Formula & Space group & System & Functional & Volume [Å³/atom] & lab value \\
\hline
LiH$_{3}$O$_{2}$ & C2/m, monoclinic & -1.5% biaxial strain in the (001) plane & PET-OMat-S+D3(BJ) (machine-learned potential) & 7 & unstrained LiH3O2 (C2/m): volume 7.59 Å³/atom (diffraction) \\